Calculated properties

With r²SCAN, we obtain for trigonal Ta-Nb-Co compound TaNb3Co8 (space group P3m1) (NM calculation) (remark: doubtful: it includes the strain energy of another functional's geometry) an E − E(FM start) of 67.90 meV per Co atom.
As measured, Ti (P63/mmc) has a volume of 17.66 Å³/atom (diffraction). With r²SCAN, we obtain for fcc Ti a volume of 17.4 A^3/atom.
Calculations on a freestanding sheet of Sn2NBr with PW91 yield a calculated min. direct gap of 0.794 eV.
With PBE+D3(BJ), we obtain for BiSbSe3 (space group R3m) an a of 4.085 angstrom, a c-axis lattice parameter of 28.23 angstrom, a theoretical density of 6.932 g/cc and a mean nearest-neighbour distance of 2.865 angstrom.
Calculations on hexagonal Sc2Br3I3 (space group P-6) with PBEsol0 yield a calculated band gap E_g of 3.20 eV.
As measured, FeNi3 (Pm-3m) has an ordered moment of 3.1 μB (single crystal, for Fe, 300 K, atomically ordered, neutron scattering). With PBEsol, we obtain for awaruite (FeNi3) a density of states at the Fermi level of 0.764 states/eV per atom, a spin polarization near E_F of -60.74 % and a maximum atom-resolved spin moment of 2.863 Bohr magnetons.
Calculations on rhombohedral GeSb2S2Te2 (space group R3m) with r2SCANh yield a calculated min. direct gap of 0.914 eV.
With r²SCAN, we obtain for monoclinic cadmium mercury sulfide CdHg5S6 (space group Pm) ((001)-plane biaxial strain: -1.5%) (remark: doubtful: it includes the strain energy of another functional's geometry) a total energy per atom referenced to zero strain of -1.510 meV atom⁻¹.
With PBEsol, we obtain for rhombohedral SbTe3 (space group R3m) (at p = 2 GPa) an a of 4.021 angstrom, a c-axis lattice parameter of 24.68 angstrom, a theoretical density of 7.272 g/cc, a mean nearest-neighbour distance of 3.057 angstrom, a distance from antimony to the closest atom in its first coordination shell of 3.006 angstrom and a d_max from Sb to its first coordination shell of 3.059 angstrom.
In the lab, unstrained TiO2 (rutile, P42/mnm) shows a band gap of 3.0 eV. With GW (G₀W₀@PBE), we obtain for rutile TiO2 ((001)-plane biaxial strain: +1.5%) a calculated band gap E_g of 3.02 eV.
Calculations on Zn3SSe2 (space group P3m1) (-0.5% uniaxial strain along [1-100]) with PBE+D3(BJ) yield a conduction-band effective mass of 0.13 m_0.
Calculations on cubic PbZrO3 with PBEsol yield a calculated min. direct gap of 2.343 eV.